Calculated properties

Al3PAs2 (P3m1, No. 156) / r2SCAN / calculated widest gap near the Fermi level 1.742 eV / calculated gap between filled and empty levels 1.742 eV
InSc4N5 (C2/m, No. 12), neutral O(i) center, 30-atom cell / PBEsol / calculated widest gap near the Fermi level 1.020 eV / calculated gap between filled and empty levels 1.020 eV
SnSiC2 (P3m1, No. 156) / HSE06@PBE / calculated widest gap near the Fermi level 1.553 eV / calculated gap between filled and empty levels 1.553 eV
MoWTe4 (P-6m2, No. 187), neutral V(Mo) center, 24-atom cell / HSE06 (remark: doubtful: the step to a band edge, which was taken from another method's bands, may not hold here) / calculated widest gap near the Fermi level 0.234 eV / calculated gap between filled and empty levels 0.234 eV
GeSi2N4 (P2_1/m, No. 11) / HSE03 / calculated widest gap near the Fermi level 5.017 eV / calculated gap between filled and empty levels 5.017 eV
SnS2, As substituting for S in a sheet, 1 in 24 / HSE06 / calculated widest gap near the Fermi level 1.226 eV / calculated gap between filled and empty levels 0.514 eV / net spin moment of the cell 1 μB / largest spin moment on one atom 0.245 μB
ScSi2NbO8 (I-4m2, No. 119) / PBEsol / calculated widest gap near the Fermi level 2.967 eV / calculated gap between filled and empty levels 2.967 eV
Sn3Zr3N8 (R-3m, No. 166), neutral V(Zr) center (6-fold site), 28-atom cell / LAK / calculated widest gap near the Fermi level 2.149 eV / calculated gap between filled and empty levels 0.000 eV
MoZrHf2O8 (Amm2, No. 38), neutral V(O) center (site 2 of 6), 24-atom cell / PBE0@PBE (remark: doubtful) / calculated widest gap near the Fermi level 2.848 eV
orthorhombic perovskite barium zirconium sulfide / PBEsol / calculated widest gap near the Fermi level 0.902 eV / calculated gap between filled and empty levels 0.902 eV [experiment: band gap 1.94 eV (powder)]
MgZnGeO4 (I212121), neutral Ge vacancy, 28-atom cell / HSE06@PBE (remark: doubtful) / calculated widest gap near the Fermi level 2.362 eV
nitratine (sodium nitrate) (R-3c, No. 167), Mg(Na) center, 1 in 8 / PBE / calculated widest gap near the Fermi level 3.030 eV / calculated gap between filled and empty levels 0.000 eV
orthorhombic barium titanate, Cl(O) center (next to 2 Ti), 16.7% Cl / PBE / calculated widest gap near the Fermi level 1.948 eV / calculated gap between filled and empty levels 0.000 eV [experiment: BaTiO3 (perovskite): band gap 3.2 eV (approximate, undoped)]
SiGe (P-6m2, No. 187) / r2SCAN / calculated widest gap near the Fermi level 0.562 eV / calculated gap between filled and empty levels 0.562 eV [experiment: Si0.5Ge0.5 (alloy, amorphous): optical gap 1.43 eV (film, hydrogenated a-Si,Ge:H, about 50 at.% Ge, magnetron sputtered, Tauc plot)]
Al4GaP5 (Cm, No. 8), As(P) center (site 3 of 5), 1 in 15 / r2SCAN / calculated widest gap near the Fermi level 1.828 eV / calculated gap between filled and empty levels 1.828 eV
cubic rubidium cadmium fluoride / r2SCAN+rVV10 / calculated widest gap near the Fermi level 3.843 eV / calculated gap between filled and empty levels 3.843 eV